Compound	Space group	System	Theory	Volume [Å³ per atom]	experiment
CeOS	No. 216	-	r2SCAN meta-GGA	18.7	-
MgCd2ZnS4	P3m1	-	GGA-PBEsol	22.8	-
kesterite CZTSe	-	(001) biaxial strain, ε = -0.75%	PBE+D3(BJ)	23.5	unstrained Cu2ZnSnSe4 (I-42m): volume 22.93 Å³/atom (diffraction)
Ti2N2O	No. 36	uniaxial [100] strain of -3%	GGA-PBE	16.6	-
Nb2W3C2N3	No. 187	-	MACE-MPA-0 (machine-learned potential)	10.4	-
CoNi2Sn6	I4/mmm	-	WC	19.6	-
PtHg2	No. 123	uniaxial [110] strain of -1.5%	GGA-PBEsol	21.9	unstrained PtHg2 (P4/mmm): volume 21.33 Å³/atom (diffraction)
BaBiO3	Pm-3m	-	RPBE	18.0	BaBiO3 (C2/m): volume 16.35 Å³/atom (diffraction)
ScGaN2	P4/mmm	-	MACE-MPA-0 (machine-learned potential)	10.8	-
ZrSiO4 (zirconium silicate)	No. 216	-	GGA-PBE	23.9	ZrSiO4 (I41/amd): volume 10.88 Å³/atom (diffraction)
HfSn3O8	No. 65	under 3 GPa	CHGNet 0.3.0 (machine-learned potential)	11.1	-
TlBiS2	R-3m	-2.4% uniaxial strain along [11-20]	PET-OMat-S (machine-learned potential)	27.5	unstrained TlBiS2 (R-3m): volume 26.59 Å³/atom (295 K, diffraction)